Computed values

* SiGe5N8 (Pm), +3.6% shear strain between [001] and [010]: LDA calculated lowest direct bandgap 2.681 eV
* Sn2TiO4 (P42/mbc, No. 135): HSE06 (remark: doubtful: the cell is unstable against strain in DFT) elastic constant C44 21.84 GPa, polycrystalline Poisson's ratio ν (Hill average) 0.377
* C9Fe3O9Te2 (P-1, No. 2), at 1 GPa: rMS-RPBEl calculated VBM–CBM gap 1.87 eV
* TiMnTe4 (P-3m1, No. 164), -1.5% (0001) biaxial strain: vdW-DF-cx net magnetization 0.46 μ_B/atom
* ordered Cd0.8Mg0.2S0.6Te0.4 (Cm, No. 8): MACE-MPA-0 (machine-learned potential) formation energy from the elements -0.66 eV/atom
* Ti4PtNiAl6 (Imm2, No. 44): HISS D(E) averaged from about 0.4 eV below to about 0.4 eV above E_F 0.395 states/eV per atom
* MnMo5 (Cmmm): LDA (remark: not the ground state) net magnetization 0.04 μ_B/atom
* WOCl4 (I4, No. 79): r2SCAN+rVV10 (remark: doubtful: two programs disagree under rev-vdW-DF2) elastic constant C33 84.03 GPa
* AgInGeSe4 (I-4, No. 82): PET-OMat-S (machine-learned potential) formation energy from the elements -0.37 eV/atom
* C40 TiSi2, at 1.5 GPa: HSE06 calculated VBM–CBM gap 0.00 eV [observed: TiSi2 (Fddd) at ambient pressure: band gap 0 eV (a metal, no gap)]
* Ni5Pd (P4/mmm, No. 123): PBEsol bulk modulus 222 GPa
* AgSbS16F6 (C2/c, No. 15), at 1.5 GPa: r2SCAN+D3(BJ)-ATM calculated VBM–CBM gap 2.68 eV
* Rb2MoBr5I (I4mm, No. 107): r2SCAN D(E) averaged from about 0.2 eV below to about 0.2 eV above E_F 0.307 states/eV per atom, spin polarization P close to the Fermi level 100 %, max. atomic spin moment m_s 1.743 Bohr magnetons
* AgAuZnSiTe4 (I-4): HSE06 unit-cell parameter a 6.115 Å, lattice constant c 12.73 Å, density ρ 6.337 g/cm³, average nearest-neighbor distance 2.616 Å
* C10H24Cu2N4O8 (P-1, No. 2), at 1 GPa: SCAN+rVV10 (remark: not the ground state) net magnetization 0.04 μ_B/atom
* InBr2I (P63/mmc, No. 194): r2SCAN (remark: doubtful: it relaxed to a cell whose proportions differ from the given one's by over 8%) conduction-band effective mass 0.64 m_e
* Fe7InAl4 (P-3m1): HSE06 D(E) averaged from about 0.4 eV below to about 0.4 eV above E_F 0.315 states/eV per atom, spin polarization P close to the Fermi level -41.09 %, max. atomic spin moment m_s 3.036 Bohr magnetons
* C4H8N10S8 (P-1, No. 2): HSE06+D3(BJ) average volume per atom 13.5 Å^3/atom
* ordered Mg0.5Zn0.5S0.75Te0.25 (Pmmm, No. 47): HSE06 calculated VBM–CBM gap 0.00 eV
* Ru2Ta2C3 (C2/m), on the lattice of Cr2Ta2C3: EV93 D(E) averaged from about 0.2 eV below to about 0.2 eV above E_F 0.482 states/eV per atom
* Hf2NiCu3AlGa (P3m1, No. 156), (0001) biaxial strain, ε_∥ = +2.25%, ε_⊥ = 0: r2SCAN (remark: doubtful) total energy per atom referenced to zero strain 15.78 meV atom⁻¹
* Ga2CrTeO8 (Cmmm, No. 65), -1.2% (001) biaxial strain: SevenNet-0 (machine-learned potential) total energy per atom referenced to zero strain 2.557 meV atom⁻¹, mean in-plane normal stress in the tension-positive convention -3.232 GPa
* Fe2PtCu2Ni2 (C2/m, No. 12): TM net magnetization 1.02 μ_B/atom
* CuSeF (C2/m): HSE12s calculated VBM–CBM gap 0.00 eV